Computed values

According to r²SCAN, ordered Mg₀.₂₅Zn₀.₇₅S₀.₇₅Te₀.₂₅ (space group P3m1) has a theoretical largest energy gap near the Fermi level of 0.866 eV and a theoretical energy gap between occupied and unoccupied states of 0.866 eV.

According to GGA-PBEsol, Mg2SnGeO6 (space group R3) has a theoretical largest energy gap near the Fermi level of 2.317 eV and a theoretical energy gap between occupied and unoccupied states of 2.317 eV.

At the GGA-PBEsol level, Mn_Mg (site 1 of 2) in ordered Mg₀.₅Zn₀.₅O (space group Cm) (on 1 of 9 sublattice sites) (remark: doubtful) shows a theoretical largest energy gap near the Fermi level of 0.844 eV. In experiments on Mg0.5Zn0.5O (alloy, P63mc), the band gap is 4.5 eV (film).

According to MS2, Sb_Sn in ordered Sn₀.₅Si₀.₅O₂ (space group Cmmm) (on 1 of 4 sublattice sites) has a theoretical largest energy gap near the Fermi level of 1.610 eV and a theoretical energy gap between occupied and unoccupied states of 0.000 eV.